DFT results

formula  symmetry  system  method  remark  result  experimental value
ordered Cd₀.₅Hg₀.₅VO₃  P1, No. 1  -  PET-OMat-S (machine-learned potential)  -  energy per atom referenced to the P1-ordered phase with 100% unlike pairs 9.882 meV per atom  -
Zr₆Zn₇  R3̄m, No. 166  -  r²SCAN  -  formation enthalpy -0.30 eV atom⁻¹  -
Co₇Ni₂Cu  P3m1, No. 156  at 12 GPa  PBEsol+DMFT  -  long-time d-shell moment in the paramagnet (maximum over sites) 0.670 Bohr magnetons; largest instantaneous d-shell moment m_inst 1.572 Bohr magnetons; quasiparticle mass enhancement 1/Z 1.960  -
SrB6  Pm-3m  -  r²SCAN  -  polycrystalline longitudinal elastic wave velocity vl 9.530 km/s; isotropic aggregate VS 5.896 km/s; Debye temperature ΘD from the average sound velocity 883.5 K  Debye temperature = 889 K
Pb₂Mg₃SnS₆  P3m1, No. 156  -  TM  -  formation enthalpy -1.00 eV atom⁻¹  -
ordered KTaSe₁.₅S₀.₅  P3m1, No. 156  -  r²SCAN  -  arithmetic mean of the Voigt and Reuss shear moduli 45.99 GPa; E_VRH 113.5 GPa; single-crystal elastic constant C11 135.2 GPa; single-crystal elastic constant C12 44.58 GPa; single-crystal elastic constant C13 33.55 GPa  -
MgVF6  P4/mmm  P4/mmm order with 33% unlike pairs  PBEsol  -  density of electronic states g(E) within roughly 0.4 eV on either side of the Fermi level 0.444 states/eV per atom; DOS spin polarization near EF 73.75 %; max. atomic spin moment ms 1.084 Bohr magnetons; ΔE vs. Fm3̄m order 167.6 meV per atom  -
Ta3W2  C2/m  -  PET-OMat-S (machine-learned potential)  -  average volume per atom 17.3 Å³ per atom  -
AuCu₂GaS₄  I4̄2m, No. 121  -  r²SCAN  -  average volume per atom 19.1 Å³ per atom  -
Cd₅MgS₃Te₃  Cm, No. 8  -  TPSSh  -  calculated E_gap 1.48 eV  -
CI₃F₃Si  C2/m, No. 12  -  LDA  -  calculated lowest direct bandgap 2.885 eV  -
Ba₂ZnO₃  Immm, No. 71  -1% uniaxial strain along [100]  rigid-ion Morse (force field)  -  average volume per atom 17.3 Å³ per atom  unstrained Ba2ZnO3 (C2/c): volume = 17.36 Å³/atom (diffraction)
Li₂TaO₃  C2/m, No. 12  Imm2 order  HSE06  -  calculated E_gap 0.00 eV  -
NiCu6  C2/m  -1.5% uniaxial strain along [010]  HSE06  -  calculated E_gap 0.00 eV  -
pyrite-type SiN₂  -  +2.4% uniaxial strain along [001], other dimensions held  LDA  -  calculated E_gap 5.04 eV  -
La₄ZnAg₂Ga  R3m, No. 160  R3m order with 25% unlike pairs  r²SCAN  -  average volume per atom 27.2 Å³ per atom  -
CuIn₄ScO₈  F4̄3m, No. 216  on the lattice of CuIn4AlO8  HSE06  doubtful  calculated lowest direct bandgap 0.680 eV  -
Nb4GeC3  P63/mmc  -  PBEsol  -  formation enthalpy -0.65 eV atom⁻¹  -
C₁₀H₁₄O₄Pt  P1̄, No. 2  -1.6% biaxial strain in the (001) plane  r²SCAN+rVV10  doubtful  hole effective mass (harmonic mean over directions) 1.876 m₀  -
In3Cu2Co2Sb3  P3m1  -  PBEsol  -  B0 93 GPa  -
Sr₂GaSiAs  P2₁/m, No. 11  -  r²SCAN  -  average volume per atom 29.3 Å³ per atom  -
PbHg₂Se₂Te  Immm, No. 71  -  r²SCAN  -  average volume per atom 27.6 Å³ per atom  -
Nb₂Mg  I4/mmm, No. 139  -  HISS  -  min. optical phonon freq. at Γ (imag. as negative) 189.5 cm^-1  -
ZrCu₈  I4/mmm, No. 139  -  SevenNet-l3i5 (machine-learned potential)  -  B0 114 GPa  -
InAlTeSe₂  Cm, No. 8  -  PET-OMat-S+D3(BJ) (machine-learned potential)  -  formation enthalpy -0.52 eV atom⁻¹  -
ordered Cd₀.₅Mg₀.₅Se  Cmc2₁, No. 36  -  HSE06  -  calculated E_gap 1.46 eV  -
SmB₅C  P4mm, No. 99  -0.5% biaxial strain in the (001) plane  PBEsol  -  average volume per atom 9.4 Å³ per atom  -
AlB2  P6/mmm  +1% uniaxial strain along [11-20]  optB86b-vdW  -  density of electronic states g(E) within roughly 0.2 eV on either side of the Fermi level 0.125 states/eV per atom; energy relative to the unstrained structure 1.419 meV per atom; uniaxial tensile stress (negative in compression) 5.297 GPa  -
InAu₂Sb  P2₁/m, No. 11  P21/m order with 60% unlike pairs  r²SCAN  doubtful  ΔE vs. Pm order 5.064 meV per atom  -
Nb2VSe4Te2  P3m1  -  r²SCAN+D3(BJ)  -  net magnetization 0.11 μ_B/atom  -
SiCN2  Pmn21  -  HSE06+D3(BJ)  -  calculated lowest direct bandgap 3.685 eV  -
SrSnSe2  P4/mmm  -  r²SCAN  -  isotropic aggregate VS 2.286 km/s; Debye temperature ΘD from the average sound velocity 245.9 K  -